Simulation summary

LaPdIn₂ [Cmmm] was studied in revPBE, where its mean atomic volume equals 26.2 A^3/atom. When LaPdIn2 (Cmcm) is measured, the volume is 23.24 Å³/atom (diffraction).

ordered Sb₂Se₀.₅Te₂.₅ [P1] (+2% (100) biaxial strain) was studied in r²SCAN+D3(BJ), where its mean atomic volume equals 32.8 A^3/atom.